1. ThCr2Si2-type BaPd2As2 (I4/mmm): DFT-r2SCAN lattice parameter a 4.492 Å, unit cell dimension c 10.60 Å, density ρ 7.762 g/cc, average nearest-neighbor distance ⟨d<sub>NN</sub>⟩ 2.752 Å; vs experiment: a = 4.489, c = 10.322 Å (ThCr2Si2-type tetragonal, single crystal, 300 K, powder X-ray diffraction)